First-principles data

formula & space group & system & functional & remark & result & experiment \\
\hline
tetragonal ordered Hf$_{0.75}$Ti$_{0.25}$S$_{2}$ & P$\bar{4}$m2 & - & vdW-DF-C09 & - & hole effective mass (harmonic mean over directions) 0.281 m_e & - \\
alpha-N$_{4}$Si$_{3}$ & - & -1% biaxial strain parallel to (11$\bar{2}$0) & DFT (PBEsol) & - & average volume per atom 10 Å³/atom & unstrained N4Si3 (P31c): volume = 10.49 Å³/atom (diffraction) \\
SrCaAl2O6 & P4/mmm & - & CHGNet 0.3.0 (machine-learned potential) & - & C$_{44}$ 41.29 GPa; Poisson's ratio (Hill) 0.333; aggregate compressional wave velocity V$_{P}$ 6.872 km s⁻¹; polycrystalline shear wave velocity 3.436 km s⁻¹; Debye temperature from elastic wave velocities 517.5 K & - \\
cubic MnO$_{6}$Sr$_{2}$Ti & Fm$\bar{3}$m & +5.4% [001]/[110] shear strain & DFT (PBE) & doubtful: the result may have an error that comes from the set-up or the analysis & average electron effective mass 0.53 m_e & - \\